Comparing methods with experiment: volume

C15 ZrV2 (Fd-3m). Measurements give 17.01 Å³/atom (diffraction), 17.09 Å³/atom (diffraction), 17.15 Å³/atom (diffraction) and 17.23 Å³/atom (diffraction). Calculations give 16.12 Å³/atom with hybrid DFT (HSE06), 17.82 Å³/atom with PBE0 and 15.44 Å³/atom with DFT (LDA).

Ba2MnSi2O7Cl (P4bm). Measurements give 14.99 Å³/atom (300 K, diffraction). Calculations give 15.12 Å³/atom with hybrid DFT (HSE06) and 15.15 Å³/atom with r2SCAN+U.

C3H3KO3 (P21/c). Experiment gives 12.86 Å³/atom (diffraction). Calculations give 12.04 Å³/atom with r2SCAN+rVV10.

C8H10FNO4 (C2). Experiment gives 8.82 Å³/atom (150 K, diffraction). Calculations give 8.48 Å³/atom with r2SCAN+rVV10.